[r2SCAN] Cu2GeS2Se (#44), ε_biax = -1% in the (001) plane (remark: without LO-TO splitting): top zone-centre optical mode = 392 1/cm
[r2SCAN] In3AlP3As (R3m) (remark: without LO-TO splitting): top zone-centre optical mode = 433 1/cm
[r2SCAN] In4BP5 (#160) (remark: without LO-TO splitting): top zone-centre optical mode = 711 1/cm
[PET-OMat-S (machine-learned potential)] Ni2CuGa3 (P-3m1) (remark: without LO-TO splitting): top zone-centre optical mode = 214 1/cm
[vdW-DF3-opt1] LaBa3 (#187) (remark: without LO-TO splitting): top zone-centre optical mode = 96 1/cm
[SevenNet-l3i5 (machine-learned potential)] GaInZrHf (#99) (remark: doubtful: it relaxed to a cell whose proportions differ from the given one's by over 8%; without LO-TO splitting): top zone-centre optical mode = 175 1/cm
[PET-OMAD-S+D3(BJ) (machine-learned potential)] YLiSe2 (#164) (remark: without LO-TO splitting): top zone-centre optical mode = 371 1/cm
[HSE06] CoAuTa (#194) (remark: without LO-TO splitting): top zone-centre optical mode = 214 1/cm
[PBEsol+D3(BJ)] BaKSb (#216) (remark: without LO-TO splitting): top zone-centre optical mode = 126 1/cm
[SevenNet-0 (machine-learned potential)] PtHf2Si2 (#71) (remark: without LO-TO splitting): top zone-centre optical mode = 441 1/cm
[PET-OMAD-S (machine-learned potential)] GaZn2AgBa (#44), P = 1 GPa (remark: without LO-TO splitting): top zone-centre optical mode = 181 1/cm
[HSE06] MgCaSrS3 (#15), fixed SrCaMgSe3 cell (remark: without LO-TO splitting): top zone-centre optical mode = 256 1/cm
[SevenNet-0 (machine-learned potential)] MnRu2Sb (Fm-3m) (remark: without LO-TO splitting): top zone-centre optical mode = 189 1/cm
[MACE-MPA-0 (machine-learned potential)] In2PSb (#160) (remark: without LO-TO splitting): top zone-centre optical mode = 277 1/cm
[SevenNet-l3i5 (machine-learned potential)] InNaAg2Br4 (#10), fixed K2NaInBr4 cell (remark: without LO-TO splitting): top zone-centre optical mode = 165 1/cm
[PBEsol] SrCaAu2Ga2 (P-3m1), +1.5% uniaxial strain along [1-100] (remark: without LO-TO splitting): top zone-centre optical mode = 210 1/cm
[r2SCAN] D022 Pt3Ta (#139), fixed VPt3 cell (remark: without LO-TO splitting): top zone-centre optical mode = 193 1/cm
[r2SCAN] Cs2NaGaH6 (Fm-3m) (remark: without LO-TO splitting): top zone-centre optical mode = 1396 1/cm
[PBEsol] GaCoBa2 (#160), under uniaxial strain of -0.5% in the [11-20] direction (remark: without LO-TO splitting): top zone-centre optical mode = 201 1/cm
[r2SCAN] Al2Co2Ti (#139), P = 2 GPa (remark: doubtful; without LO-TO splitting): top zone-centre optical mode = 351 1/cm
[HISS] InK2H5 (#123) (remark: without LO-TO splitting): top zone-centre optical mode = 1441 1/cm
[PBEsol] Sc4GeSe2S (#10) (remark: without LO-TO splitting): top zone-centre optical mode = 301 1/cm
[PET-OMAD-S+D3(BJ) (machine-learned potential)] HF (#36), P = 1 GPa (remark: doubtful: it relaxed to a cell whose proportions differ from the given one's by over 8%; without LO-TO splitting): top zone-centre optical mode = 2570 1/cm
[r2SCAN] Al4NP3 (#38) (remark: without LO-TO splitting): top zone-centre optical mode = 566 1/cm
[PET-OMAD-S+D3(BJ) (machine-learned potential)] Cl (#64), P = 8 GPa (remark: without LO-TO splitting): top zone-centre optical mode = 460 1/cm [expt.: Cl (Cmce) at ambient pressure: highest zone-centre phonon = 540 cm⁻¹ (15 K, Raman spectroscopy)]
[r2SCAN] Nb2Sr2O7 (#12) (remark: without LO-TO splitting): top zone-centre optical mode = 870 1/cm [expt.: Nb2Sr2O7 (Cmc21): highest zone-centre phonon = 864.9 cm⁻¹ (300 K, Raman scattering)]
[PET-OMat-S+D3(BJ) (machine-learned potential)] S (#154), +3.6% [1-100]/[11-20] shear strain (remark: without LO-TO splitting): top zone-centre optical mode = 493 1/cm [expt.: unstrained S (orthorhombic S8, Fddd): highest zone-centre phonon = 470 cm⁻¹ (powder, Raman)]
[r2SCAN] TiHf2 (Cmmm) (remark: without LO-TO splitting): top zone-centre optical mode = 184 1/cm
[PBEsol] TaNbV2C3 (R3m) (remark: without LO-TO splitting): top zone-centre optical mode = 714 1/cm
[HSE06] SnHf3 (#194) (remark: without LO-TO splitting): top zone-centre optical mode = 161 1/cm
[MACE-MPA-0+D3(BJ) (machine-learned potential)] CClF3 (#36), P = 8 GPa (remark: without LO-TO splitting): top zone-centre optical mode = 1081 1/cm
[PBEsol] Mo4Ta (#87), ε_biax = +3.6% in the (001) plane (remark: without LO-TO splitting): top zone-centre optical mode = 231 1/cm